DFT results

When BAl$_3$As$_4$ (Pm) is calculated with DFT (PBE), the density is 3.865 g/cc, the average nearest-neighbor distance ⟨d$_{NN}$⟩ is 2.295 Å, the a is 6.417 Å, the b lattice parameter is 3.863 Å, the cell length c is 6.784 Å and the β (conventional cell) is 90.03 °.
We ran DFT (PBEsol) on CuCdO$_2$ (P$\bar{4}$m2) and found that its density is 7.358 g/cc, its average nearest-neighbor distance ⟨d$_{NN}$⟩ is 2.020 Å, its a is 3.797 Å, its cell length c is 3.256 Å and its mean bond length between the Cu site and its 4 nearest neighbours is 1.928 Å.
When Cr$_2$MnSe$_4$ (C2/m) is calculated with DFT (PBEsol), the density is 6.059 g/cc, the average nearest-neighbor distance ⟨d$_{NN}$⟩ is 2.496 Å, the a is 13.02 Å, the b lattice parameter is 3.622 Å, the cell length c is 6.298 Å and the β (conventional cell) is 118.8 °.
We ran DFT (PBE) on Cu$_2$Ni$_2$Co (I4/mmm) and found that its density is 8.891 g/cc, its average nearest-neighbor distance ⟨d$_{NN}$⟩ is 2.480 Å, its a is 2.492 Å, its cell length c is 18.25 Å and its mean bond length between the Cu site and its 8 nearest neighbours is 2.521 Å.
We ran DFT (PBEsol) on AlIn$_2$N$_3$ (P3m1) and found that its density is 5.997 g/cc, its average nearest-neighbor distance ⟨d$_{NN}$⟩ is 2.026 Å, its a is 3.393 Å, its cell length c is 16.59 Å and its mean bond length between the In site and its 4 nearest neighbours is 2.125 Å.
As measured, CdBa2B6O12 (R-3) has a = 7.143, c = 17.405 Å (X-ray diffraction). We ran DFT (PBEsol) on CdBa$_2$B$_6$O$_{12}$ (R$\bar{3}$) and found that its density is 4.206 g/cc, its average nearest-neighbor distance ⟨d$_{NN}$⟩ is 1.533 Å, its a is 7.142 Å, its cell length c is 17.26 Å and its mean bond length between the Cd site and its 6 nearest neighbours is 2.314 Å.
When InAlPBi (Pmm2) is calculated with DFT (PBE), the density is 5.423 g/cc, the average nearest-neighbor distance ⟨d$_{NN}$⟩ is 2.578 Å, the a is 4.287 Å, the b lattice parameter is 4.388 Å, the cell length c is 6.214 Å and the mean bond length between the Bi site and its 4 nearest neighbours is 2.797 Å.
When ZrCaSc$_2$O$_6$ (R3) is calculated with DFT (PBE), the density is 4.112 g/cc, the average nearest-neighbor distance ⟨d$_{NN}$⟩ is 2.095 Å, the a is 5.513 Å, the cell length c is 14.60 Å and the mean bond length between the Zr site and its 6 nearest neighbours is 2.132 Å.